Computed values

Crystal; Space group; System; Functional; Remark; Result; observed
Se; #5; substitutional Sb atom (SbSe) (site 2 of 2), under +2% of biaxial strain in the (11-20) plane, 1 in 24; DFT (PBEsol); -; "lattice constant a 7.172 Å; lattice constant b 3.995 Å; lattice constant c 5.238 Å; mean distance from the doped site to its 2 nearest neighbours 2.690 Å; change in volume per atom 1.328 %"; -
(010) fergusonite YNbO₄ surface; -; 10.9 Å film; r²SCAN+D3(BJ)-ATM; -; ionization energy 7.40 eV; -
CuPt-ordered In₀.₅Ga₀.₅As; -; C substitutional on As (CAs) (next to 1 Ga and 3 In), 1 in 14; DFT (PBE); doubtful: it includes the strain energy of another functional's geometry; substitution energy 2.78 eV; -
Co₃NiSi₈; #221; -; DFT (PBE); -; density of states within about 0.4 eV of the Fermi level 0.254 states/eV per atom; -
RuCoSi2; P21; -; DFT (PBE); -; net magnetic moment 0.21 μB/atom; -
Ga₂NAs; #156; -; DFT-LDA; doubtful: it includes the strain energy of another functional's geometry; formation energy -0.22 eV/atom; -
TiO₂; #62; -; DFT-LDA; -; volume 16.1 Å³/atom; TiO2 (P42/mnm): volume = 10.40 Å³/atom (diffraction)
(110) Mo surface; #229; 11.2 Å film; optB86b-vdW; -; density of states within about 0.2 eV of the Fermi level 0.844 states/eV per atom; -
Si2CGe; P3m1; neutral C vacancy, 36-atom cell, from the pure elements; DFT (PBEsol); doubtful; formation energy -2.64 eV; -
(100) LiNiO₂ surface; #12; 4.7 Å film; DFT (PBEsol); -; electron affinity 6.48 eV; -
(010) FeNiB₂ surface; #38; 5.6 Å film; DFT-LDA; -; "density of states within about 0.2 eV of the Fermi level 0.590 states/eV per atom; spin polarisation near the Fermi level -25.94 %; largest spin moment on one atom 1.434 μB"; -
Heusler LaCu₂In; -; neutral La monovacancy (VLa), 32-atom cell, from the pure elements; r2SCAN meta-GGA; doubtful: it includes the strain energy of another functional's geometry; formation energy 0.98 eV; -
rock-salt CsBr; Fm-3m; -; DFT (PBEsol); -; "lattice constant a 7.201 Å; density 3.786 g/cm³; mean distance to the nearest neighbour 3.600 Å; shortest distance between two atoms 3.600 Å"; "a = 7.23 Å (β, rock-salt); CsBr (phase not stated): density = 4.44 g/cm³ (cubic)"
W4Mo; C2/m; -; DFT (PBEsol); -; volume 15.6 Å³/atom; -
(001) ordered Zr₀.₅Ti₀.₅O₂ surface; #88; 7.8 Å film; DFT (PBEsol); -; surface energy 1.05 J/m2; -
In2GaSb3; P3m1; neutral In vacancy (site 1 of 2), 24-atom cell; vdW-DF-C09; -; density of states within about 0.4 eV of the Fermi level 0.351 states/eV per atom; -